{"compound": "Au2HgSn", "space_group": "P-6m2", "system": "at p = 0.5 GPa", "method": "DFT (PBE)", "DOS near EF (about ±0.4 eV) [states/eV per atom]": 0.357}
{"compound": "rock-salt ZrC", "space_group": "Fm-3m", "method": "DFT (PBE)", "mean atomic volume [Å^3/atom]": 13.1, "expt.": "volume = 12.98 Å³/atom (298 K, diffraction)"}
{"compound": "SnSi4CGe4", "space_group": "R3m", "method": "r2SCAN meta-GGA", "remark": "doubtful: it includes the strain energy of another functional's geometry", "formation enthalpy [eV per atom]": 0.35}
{"compound": "AlN (aluminum nitride)", "space_group": "P-6m2", "method": "rev-vdW-DF2", "formation enthalpy [eV per atom]": -1.12, "expt.": "AlN (P63mc): formation enthalpy = -318.6 kJ/mol (298 K)"}
{"compound": "SiSn", "space_group": "Cm", "system": "-2% biaxial strain in the (100) plane", "method": "DFT (PBEsol)", "a [angstrom]": 14.19, "lattice parameter b [angstrom]": 4.131, "c lattice constant [angstrom]": 7.192, "crystal density [g/cm³]": 4.691, "average nearest-neighbor distance [angstrom]": 2.460, "smallest first-neighbour distance of silicon [angstrom]": 2.354}
{"compound": "SnTaVS6", "system": "sheet", "method": "r2SCAN meta-GGA", "remark": "doubtful", "work function φ [eV]": 5.77}
{"compound": "L12 Pd3Pt", "space_group": "Pm-3m", "method": "DFT (PBE)", "VRH Poisson's ratio": 0.385, "polycrystalline P-wave velocity [km/s]": 4.255, "speed of sound (shear waves, polycrystal) [km/s]": 1.840, "elastic Debye temperature θD [K]": 249.0}
{"compound": "rock-salt HfN", "space_group": "Fm-3m", "method": "PET-MAD-S 1.6 (machine-learned potential)", "polycrystalline P-wave velocity [km/s]": 5.432, "speed of sound (shear waves, polycrystal) [km/s]": 3.079, "elastic Debye temperature θD [K]": 450.0, "expt.": "Debye temperature = 421 K (calorimetric)"}